DFT results

| compound | symmetry | system | method | remark | result | measured |
|---|---|---|---|---|---|---|
| Co6SnTeSe | I4mm | spins ferromagnetic | HSEsol | - | magnetic moment per atom 0.69 Bohr magnetons per atom | - |
| RuZn | Pm-3m | - | optB88-vdW | doubtful | magnetic moment per atom 0.01 Bohr magnetons per atom | - |
| MnFe3PtNi | Pmm2 | - | HSE06 hybrid DFT | - | theoretical Eg 0.00 eV | - |
| Ar | Im-3m | at 2 GPa | optB86b-vdW | - | effective mass of electrons 0.51 m_0 | Ar (solid, Fm-3m) at ambient pressure: electron mass = 0.45 m_e (from Wannier series of CH3I impurity, impurity exciton spectra) |
| CaCu intermetallic | P6_3/mmc | - | HSEsol | - | theoretical Eg 0.00 eV | - |
| VMnIrNi intermetallic | Pmmm | - | r2SCAN meta-GGA | doubtful | E_form -0.40 eV per atom | - |
| tantalum platinum antimonide TaPt6Sb | P4/mmm | - | DFT (PBEsol) | - | density of states N(E) averaged over approximately EF ± 0.2 eV 0.753 states/eV per atom | - |
| NbNi8 | I4/mmm | +1.5% biaxial strain in the (100) plane | BEEF-vdW | - | density of states N(E) averaged over approximately EF ± 0.2 eV 1.239 states/eV per atom; near-EF spin polarization -28.86 %; largest on-site spin moment 0.173 Bohr magnetons | - |
| C34H44 | P-1 | at 1.5 GPa | rVV10 | doubtful: the cell isn't fully relaxed | V/N 7.5 Å³/atom | C34H44 (P-1) at ambient pressure: volume = 8.63 Å³/atom (223 K, diffraction) |
| tetragonal BaTiO3 | P4mm | +1.2% uniaxial strain along [110] | vdW-DF-C09 | - | V/N 12.8 Å³/atom | unstrained BaTiO3 (P4mm): volume = 12.86 Å³/atom (diffraction) |
| VNiGe | P-6m2 | - | SevenNet-l3i5 (machine-learned potential) | - | frequency of the lowest Γ-point optical mode (negative values denote imaginary frequencies) 63.62 cm⁻¹ | - |
| S2Se2TiW | P-3m1 | +0.5% biaxial strain in the (0001) plane | r2SCAN+D3(BJ) | - | lattice parameter a 3.324 angstrom; lattice parameter c 25.07 angstrom; ρ_calc 6.282 g cm⁻³; nearest-neighbor distance averaged over all atoms 2.460 angstrom; minimum first-shell distance around Ti 2.404 angstrom; maximum distance from Ti to its first-shell neighbors 2.551 angstrom | - |
| manganese boride Mn5B2 | C2/c | - | CHGNet 0.3.0 (machine-learned potential) | - | V/N 9.3 Å³/atom | - |
| GePRu2Y | I4mm | - | HISS | - | V/N 16.2 Å³/atom | - |
| HfSe2Te2Zr | Cm | - | HSE06+D3(BJ) | doubtful | theoretical Eg 0.21 eV | - |
| barium hafnium lead oxide BaHfPb2O6 | P4mm | - | optPBE-vdW | doubtful | hole eff. mass (directional harmonic avg.) 1.902 m_0 | - |